[PET-OMat-S (machine-learned potential)] Pd1 Pt1 V1 [Pmmn]: energy relative to the Pmmm order = 2.129 meV/atom
[r2SCAN+SOC] LaGe [Cmcm]: density of states within about 0.2 eV of the Fermi level = 0.798 states/eV per atom, mean Fermi velocity = 3.171 10⁵ m/s
[DFT-PBEsol] AgCuHgSnTe4 [I-4], +1.5% uniaxial strain along [100]: energy relative to the unstrained cell = 0.618 meV/atom, uniaxial stress, positive in tension = 0.446 GPa
[rev-vdW-DF2] S2 Se2 Sn3 Te2 [P3m1]: density of states within about 0.2 eV of the Fermi level = 0.330 states/eV per atom
[DFT-r2SCAN] Bi1 Rh1 Se1 [P2_13]: volume = 21 Å³/atom
[PBEsol+DMFT] Fe3Ni2 [P4/mmm]: largest lasting moment of a d shell in the paramagnet = 2.023 μB, largest instantaneous moment of a d shell = 2.477 μB
[MN15-L] Fe1 Ir1 Zr2 [P4/mmm]: density of states within about 0.2 eV of the Fermi level = 0.678 states/eV per atom, mean Fermi velocity = 4.508 10⁵ m/s, spin polarisation near the Fermi level = -22.65 %, largest spin moment on one atom = 2.711 μB
[HSE12] Se1 Sn2 Te1, two-dimensional structure, -2.4% biaxial strain in its plane: electron affinity = 3.4 eV
[v2-sregTM] Cs3 F1 O4 [I4/mmm]: density of states within about 0.2 eV of the Fermi level = 1.589 states/eV per atom
[DD-RSH-CAM] C3H6N8 [P-1], at 0.5 GPa: theoretical band gap = 7.1 eV
[EAM (force field)] MoAu3 [I4/mmm] (remark: doubtful: it relaxed to a cell whose proportions differ from the given one's by over 8%): volume = 17 Å³/atom
[DFT-HSE06] Co1 Ir1 V2 [R-3m] (remark: not the ground state): net magnetic moment = 0.5 μB/atom
[OFR2] Bi2 Hf1 [Pnma]: density of states within about 0.4 eV of the Fermi level = 0.309 states/eV per atom
[DFT-PBEsol] Hf1 Pd6 Zn1 [P4/mmm]: volume = 15 Å³/atom
[PET-OMat-S (machine-learned potential)] Pb5 S2 Se2 Te1 [R3m]: formation energy = -0.5 eV/atom
[PET-OMat-S (machine-learned potential)] MgCuP [P4/nmm]: lowest optical phonon at the zone centre (negative if imaginary) = 114.5 cm⁻¹
[SevenNet-l3i5 (machine-learned potential)] As1 Na3 Se3 [R3c]: lowest optical phonon at the zone centre (negative if imaginary) = 42.15 cm⁻¹
[DFT-r2SCAN] C4 Hf3 Nb2 [C2/m]: density = 10.74 g/cm³, mean distance to the nearest neighbour = 2.214 Å, lattice constant a = 10.81 Å, lattice constant b = 3.250 Å, lattice constant c = 7.939 Å, β of the conventional cell = 121.5 °
[SCAN+rVV10] Ag1 F5 Hg1 [Immm]: density of states within about 0.2 eV of the Fermi level = 0.380 states/eV per atom
[mBEEF] FeMnS3 [P21/m]: density of states within about 0.2 eV of the Fermi level = 0.431 states/eV per atom, spin polarisation near the Fermi level = -50.02 %, largest spin moment on one atom = 2.741 μB
[N12] C1 Cr1 N4 Zr4 [Imm2] (remark: doubtful: it includes the strain energy of another functional's geometry): formation energy = -1.2 eV/atom
[optB88-vdW] CaLaN [P4/nmm]: formation energy = -1.0 eV/atom
[DFT-r2SCAN] La1 O6 Pt1 Sb1 [P-31m]: formation energy = -2.0 eV/atom
[DFT-r2SCAN] Hg1 O1 [Pm-3m]: volume = 13 Å³/atom; vs experiment: Hg1 O1 (Imm2): volume 16.13 Å³/atom (diffraction)